First-principles data

Within GLLB-SC, marcasite-type OsSb2 (+1% uniaxial deformation along [100]) is found to have an electron effective mass of 0.61 m_e. InAl2BP4 (P3m1) (-0.75% uniaxial strain along [0001]) was studied in r2SCAN, where its energy relative to the unstrained cell equals 0.733 meV/atom and its uniaxial stress, positive in tension equals -1.560 GPa. Within HSE06, Al1 La2 O6 Sc1 (C2/m, No. 12) (biaxial ε∥ = +3%, (100) plane) is found to have a calculated smallest direct gap of 5.213 eV. Within PBEsol+D3(BJ), Al1 As1 In1 P1 (Pmm2, No. 25) (sheared by +3% between the [100] and [001] axes) is found to have a hole mass (harmonic mean over directions) of 0.199 m_e, an energy relative to the unstrained cell of 3.059 meV/atom and a shear stress of 1.398 GPa. Ta2GaAl (Pmmm) (-0.75% biaxial strain in the (001) plane) was studied in PBEsol, where its density of states within about 0.2 eV of the Fermi level equals 0.388 states/eV per atom, its mean Fermi velocity equals 5.742 10⁵ m/s, its energy relative to the unstrained cell equals 2.386 meV/atom and its mean in-plane stress, positive in tension equals -2.981 GPa. Within r2SCAN, O6 Pb1 Sr2 Ti1 (P4/mmm, No. 123) (remark: doubtful) is found to have a hole mass (harmonic mean over directions) of 0.533 m_e. Ge4 N4 O1 S1 (Cm, No. 8) (uniaxial strain ∥ [010]: +2%, transverse dimensions constant) was studied in LDA (remark: doubtful), where its hole mass (harmonic mean over directions) equals 2.140 m_e. Within optB88-vdW, delafossite CuInO2 (R-3m) is found to have a volume of 14.4 Å³/atom. Experiment gives CuInO2 (R-3m) a volume of 13.60 Å³/atom (diffraction). Cd1 In2 O4 (Imma, No. 74) ((001) in-plane biaxial strain of +1.5%, no out-of-plane cell relaxation) was studied in PBEsol, where its mean in-plane stress, positive in tension equals 4.318 GPa. purple plague (AuAl2) was studied in optB88-vdW, where its bulk modulus equals 103 GPa. Te2 Zr1 (P-3m1, No. 164) (in the unit cell of IrTe2) was studied in PBE+D3(BJ), where its mean distance to the nearest neighbour equals 2.763 Å and its mean distance from the Zr site to its 6 nearest neighbours equals 2.763 Å. Cu3 Ni3 Sn2 (Pm, No. 6) (-2% uniaxial deformation along [100]) was studied in PET-MAD-S 1.6 (machine-learned potential), where its volume equals 13.1 Å³/atom. Within PBE, Ge5 Si4 Sn1 (R3m, No. 160) (biaxial ε∥ = -3%, (0001) plane) is found to have a strain normal to the (0001) plane of 1.354 %. Within LDA, LaHF (F-43m) (at 12 GPa) (remark: doubtful; without LO-TO splitting) is found to have a highest zone-center phonon of 1015 cm-1. Within PBE, rutile SnO2 (P42/mnm) is found to have a volume of 12.5 Å³/atom. As measured, it has a volume of 11.91 Å³/atom (diffraction). Within PBE, Cd1 Hg1 S4 Zn2 (P3m1, No. 156) (P3m1 chemical order, 10% hetero-pairs) is found to have a calculated band gap of 0.47 eV.